MACE-MPA-0 (machine-learned potential) predicts that ordered Cd$_{0.5}$Hg$_{0.5}$Se (P$\bar{4}$m2) has a Hill-averaged shear modulus G$_{H}$ of 12.86 GPa, a Hill Young's modulus E$_{H}$ of 34.73 GPa, an elastic stiffness c11 of 60.94 GPa, an elastic stiffness c12 of 21.77 GPa, an elastic stiffness c13 of 34.11 GPa and an elastic stiffness c33 of 46.97 GPa. HSE06@PBE predicts that MoSSe (Cm) has a calculated E$_{gap}$ of 1.15 eV. When MoSSe (P3m1) is measured, the optical gap is 1.68 eV (film, 1 layer, photoluminescence). MACE-MPA-0 (machine-learned potential) predicts that ordered W$_{0.5}$Mo$_{0.5}$ (Cmmm) (-2% (001) biaxial strain) has a strain energy of 22.67 meV atom⁻¹ and a mean in-plane stress σ$_{∥}$ (positive = tensile) of -12.00 GPa. revPBE+D3(BJ) gives anatase-type SnO$_{2}$ (I4$_{1}$/amd) a total (electronic + ionic) dielectric constant of 10.0. In experiments on SnO2 (cassiterite, P42/mnm), the static permittivity is 14 (natural mineral grains). PBE gives AlAg$_{6}$Sb (Pmm2) (uniaxially strained by +2% along [010], zero transverse strain) a calculated E$_{gap}$ of 0.00 eV. PET-OMat-S (machine-learned potential) predicts that ordered SrHf$_{0.5}$Zr$_{0.5}$N$_{2}$ (C2/m) (uniaxial [100] strain of +3%) has a V/N of 14.9 Å³/atom. PBE predicts that ordered Cd$_{0.2}$Hg$_{0.8}$S (I$\bar{4}$m2) (remark: doubtful) has an elastic stiffness c44 of 23.86 GPa, a ν$_{VRH}$ of 0.362, a polycrystalline longitudinal elastic wave velocity v$_{l}$ of 3.281 km s⁻¹, a S-wave velocity of the polycrystalline material of 1.526 km s⁻¹ and a Debye temperature derived from elastic moduli of 170.9 K. WC gives GaCu$_{2}$ScO$_{4}$ (P$\bar{3}$m1) a CBM effective mass of 0.47 mₑ. SCAN predicts that RuSrO$_{3}$ (I4/mcm) has an average DOS within approximately ±0.2 eV of the Fermi level of 0.248 states/eV per atom, a spin polarization near the Fermi level of -98.12 % and a maximum local spin moment of 1.390 Bohr magnetons. Experiment gives RuSrO3 (perovskite, Pnma) an ordered moment of 1.4 μB (for Ru, neutron diffraction). PBE+U gives KFeCrF6 (Imma) a net magnetization of 0.00 Bohr magnetons per atom. WC predicts that ordered In$_{0.5}$Ga$_{0.5}$AlO$_{3}$ (R3) has a calculated E$_{gap}$ of 2.90 eV. PBEsol gives an atomically thin sheet of GaSe an IP of 5.85 eV. PBEsol predicts that AgCl (P6$_{3}$mc) has a ρ of 4.680 g/cm^3, an average distance from each atom to its closest neighbor of 2.541 Å, a lattice parameter a of 4.195 Å, a lattice constant c of 6.675 Å and a mean distance between the chlorine site and the 4 closest atoms of 2.548 Å. Experiment gives AgCl (chlorargyrite, Fm-3m) a density of 5.55 g/cm³. PBE gives La2S2Te (P-3m1) a harmonic mean of the directional hole effective masses of 0.533 mₑ. PET-OMat-S (machine-learned potential) gives Fe$_{2}$BiTiO$_{6}$ (R3) an elastic stiffness c44 of 23.51 GPa. r2SCAN predicts that orthorhombic RhGe (uniaxial [100] strain of +2.4%) has a lattice parameter a of 5.796 Å, a unit cell dimension b of 3.251 Å, a lattice constant c of 6.437 Å, a ρ of 9.612 g/cm^3, an average distance from each atom to its closest neighbor of 2.480 Å and a distance from germanium to the closest atom in its first coordination shell of 2.480 Å. Measurements on RhGe (Pnma) find a = 5.7, b = 3.25, c = 6.48 Å (diffraction, on the paper's own axes). Measurements on unstrained RhGe (Pnma) find a density of 9.8 g/cm³. PBEsol predicts that Rh5B4 (P63/mmc) (at 6 GPa) has a V/N of 10.5 Å³/atom. Experiment gives Rh5B4 (P63/mmc) at ambient pressure a volume of 10.72 Å³/atom (diffraction). WC gives GeZrO$_{4}$ (P$\bar{4}$m2) (remark: doubtful) a harmonic mean of the directional hole effective masses of 1.511 mₑ. PBE+D3(BJ) predicts that gamma-Si3N4 (Fd-3m) has a calculated E$_{gap}$ of 3.40 eV. Experiment gives Si3N4 (Fd-3m) a band gap of 4.8 eV (c (cubic)). PBEsol gives NiLaO$_{3}$ (Pm$\bar{3}$m) (at 3 GPa) (remark: doubtful) an average DOS within approximately ±0.2 eV of the Fermi level of 0.265 states/eV per atom. PET-OMAD-S (machine-learned potential) predicts that GaInS$_{3}$ (P6$_{3}$/mmc) has a bulk modulus of 76 GPa. PBEsol predicts that Ti6VSiC4 (P-6m2) (+1% biaxial strain in the (10-10) plane) has a net magnetization of 0.05 Bohr magnetons per atom. LDA gives Al$_{2}$CoRh (P4/mmm) a net magnetization of 0.00 Bohr magnetons per atom. PET-OMat-S (machine-learned potential) gives Au$_{3}$Co$_{3}$Sb$_{2}$ (P4mm) (remark: without LO-TO splitting) a highest optical phonon frequency at Γ of 202 cm-1. LDA predicts that Al2AsSb (P-4m2) has a bulk modulus of 64 GPa. GFN1-xTB (tight binding) gives In2Ga3AlP6 (Cm) (-1.5% uniaxial strain along [010]) a strain energy of 1.629 meV atom⁻¹ and a stress along the uniaxial loading direction (positive for tension) of -1.509 GPa. PBE predicts that AlFe$_{3}$Mo$_{3}$Ge (Pm) (+0.8% (010) biaxial strain) has a V/N of 14.1 Å³/atom. LDA predicts that InScN2 (P3m1) (P3m1 order with 38% unlike pairs) has an E$_{f}$ of -1.05 eV atom⁻¹. MACE-MPA-0 (machine-learned potential) gives ScTaO4 (Cmmm) (remark: without LO-TO splitting) a highest optical phonon frequency at Γ of 774 cm-1. PBEsol predicts that Li2AgAl (F-43m) has an elastic stiffness c44 of 51.98 GPa, a ħω_p (directional average) of 7.609 eV, a ρ$_{0λ}$ averaged over transport directions of 8.845 10⁻¹⁶ Ω m², a ν$_{VRH}$ of 0.269, a polycrystalline longitudinal elastic wave velocity v$_{l}$ of 4.890 km s⁻¹ and a S-wave velocity of the polycrystalline material of 2.749 km s⁻¹. PBE gives NaCa (P4/mmm) an average DOS within approximately ±0.2 eV of the Fermi level of 0.750 states/eV per atom. vdW-DF-C09 gives NbScC$_{2}$ (R$\bar{3}$m) (-0.5% (0001) biaxial strain) (remark: doubtful: it includes the strain energy of another functional's geometry) a strain energy of -1.470 meV atom⁻¹.